First-principles data

La8NiIr5 (space group I-4) / r2SCAN meta-GGA / computed VBM–CBM gap: 0.00 eV
BaTi6O13 (space group C2/m) / r2SCANh / computed VBM–CBM gap: 4.17 eV
Ba4 O19 Ta6 (space group I23, no. 197) / HSE06 hybrid DFT / computed VBM–CBM gap: 3.31 eV
Co1 Nd1 Si1 (space group P4/nmm, no. 129), spin polarization neglected / r2SCAN meta-GGA (remark: 4f levels left out) / computed VBM–CBM gap: 0.00 eV
Al1 Ga3 N4 (space group Pm, no. 6) / DD-RSH-CAM with spin-orbit coupling / computed VBM–CBM gap: 4.25 eV; vs experimental value: Al1 Ga3 N4 (alloy, P63mc): band gap 3.95 eV (film, 106 nm, 300 K, spectroscopic ellipsometry)
Se4 Sn3 Sr1 (space group Pm, no. 6) / HSE06 hybrid DFT / computed VBM–CBM gap: 0.97 eV
Mg6SiO8 (space group Fm-3m) / evGW0 / computed VBM–CBM gap: 8.77 eV
beta-cadmium indium selenide (space group I-4, no. 82) / HSE06 hybrid DFT / computed VBM–CBM gap: 1.85 eV; vs experimental value: band gap 1.3 eV (β, indirect, absorption edge)
S5 Sn2 Tl2 (space group C2/c, no. 15) / HSE06 hybrid DFT / computed VBM–CBM gap: 2.12 eV; vs experimental value: band gap 1.17 eV
trirutile V2WO6 / r2SCAN meta-GGA / computed VBM–CBM gap: 0.22 eV
N1 Ta1 Zr1 (space group P4/nmm, no. 129) / r2SCAN meta-GGA / computed VBM–CBM gap: 0.00 eV
Be1 Cd1 S2 (space group I-42d, no. 122) / r2SCAN+rVV10 / computed VBM–CBM gap: 2.96 eV